Task: estimate the HSE06 result for β-TeO$_3$ (strained +4.5% in shear between [1$\bar{1}$00] and [11$\bar{2}$0]).
Answer: calculated electronic band gap 2.94 eV
Experiment gives unstrained TeO3 (VF3-type rhombohedral (phase I, beta-TeO3), R-3c) a band gap of 3.25 eV (powder).

Q: What does HSE06 give for Zn$_4$Mg$_4$Se$_7$Te [#156]?
A: The calculated electronic band gap is 1.61 eV.